r2SCAN run on cubic Si4C3Ge (P-43m), at 6 GPa finished: cell length a = 4.607 angstrom, mass per unit volume = 3.753 g/cm^3, nearest-neighbor distance averaged over all atoms = 1.971 angstrom, smallest first-neighbour distance of germanium = 2.175 angstrom, maximum distance from Ge to its first-shell neighbors = 2.175 angstrom, ΔV/V = -3.350 %
PBEsol run on tetragonal Ir3Si (I4/mcm) finished: cell length a = 5.221 angstrom, lattice parameter c = 7.973 angstrom, mass per unit volume = 18.48 g/cm^3, nearest-neighbor distance averaged over all atoms = 2.466 angstrom [measured: a = 5.222, c = 7.954 Å (U3Si type), density = 18.511 g/cm³ (X-ray)]
PBEsol run on tetragonal LuSbSe (I4/mmm) finished: cell length a = 4.051 angstrom, lattice parameter c = 17.32 angstrom, mass per unit volume = 8.780 g/cm^3, nearest-neighbor distance averaged over all atoms = 2.833 angstrom
HSE06 run on LaYO4 (Cm) finished: cell length a = 6.662 angstrom, lattice parameter b = 3.956 angstrom, lattice parameter c = 6.463 angstrom, mass per unit volume = 5.747 g/cm^3, nearest-neighbor distance averaged over all atoms = 2.014 angstrom, mean interatomic distance between yttrium and its 8 nearest neighbouring atoms = 2.408 angstrom
r2SCAN run on monoclinic Ta3Nb3As3Sb2P (C2), at 4 GPa finished: cell length a = 4.962 angstrom, lattice parameter b = 11.76 angstrom, lattice parameter c = 7.804 angstrom, mass per unit volume = 10.14 g/cm^3, nearest-neighbor distance averaged over all atoms = 2.594 angstrom, smallest first-neighbour distance of niobium = 2.579 angstrom
r2SCAN run on WC-type NbN finished: cell length a = 2.953 angstrom, lattice parameter c = 2.877 angstrom, mass per unit volume = 8.173 g/cm^3, nearest-neighbor distance averaged over all atoms = 2.230 angstrom, mean interatomic distance between nitrogen and its 6 nearest neighbouring atoms = 2.231 angstrom [measured: a = 2.95, c = 2.772 Å (WC type, N-deficient, NbN0.80-NbN0.90); NbN (δ, cubic, Fm-3m): density = 8.3 g/cm³]
r2SCAN run on Hf2Ti2Al3 (P6/mmm) finished: cell length a = 5.248 angstrom, lattice parameter c = 5.154 angstrom, mass per unit volume = 7.207 g/cm^3, nearest-neighbor distance averaged over all atoms = 2.665 angstrom, mean nearest-neighbour distance of Ti = 2.403 angstrom
r2SCAN run on tetragonal CuTi2Sb3 (P-4m2) finished: cell length a = 3.784 angstrom, lattice parameter c = 8.270 angstrom, mass per unit volume = 7.357 g/cm^3, nearest-neighbor distance averaged over all atoms = 2.780 angstrom, mean interatomic distance between antimony and its 5 nearest neighbouring atoms = 2.814 angstrom [measured: a = 3.924, c = 8.645 Å (diffraction)]
rVV10 run on monoclinic NOCl (P21/c) finished: cell length a = 6.188 angstrom, lattice parameter b = 5.952 angstrom, lattice parameter c = 8.186 angstrom, mass per unit volume = 1.887 g/cm^3, nearest-neighbor distance averaged over all atoms = 1.559 angstrom, cell angle beta (conventional cell) = 130.1 degrees
r2SCAN run on Ca2Y2AgAuTe6 (Amm2), -2% biaxial strain in the (001) plane finished: cell length a = 11.20 angstrom, lattice parameter b = 4.217 angstrom, lattice parameter c = 14.72 angstrom, mass per unit volume = 6.346 g/cm^3, nearest-neighbor distance averaged over all atoms = 2.897 angstrom, smallest first-neighbour distance of tellurium = 2.740 angstrom
r2SCAN run on tetragonal Na2CsNbO4 (I-42m) finished: cell length a = 6.008 angstrom, lattice parameter c = 7.941 angstrom, mass per unit volume = 3.891 g/cm^3, nearest-neighbor distance averaged over all atoms = 2.127 angstrom, smallest first-neighbour distance of oxygen = 1.857 angstrom, maximum distance from O to its first-shell neighbors = 1.857 angstrom
r2SCAN run on hexagonal BaSi4O9 (P-6c2) finished: cell length a = 6.511 angstrom, lattice parameter c = 9.376 angstrom, mass per unit volume = 3.798 g/cm^3, nearest-neighbor distance averaged over all atoms = 1.707 angstrom, mean interatomic distance between barium and its 6 nearest neighbouring atoms = 2.767 angstrom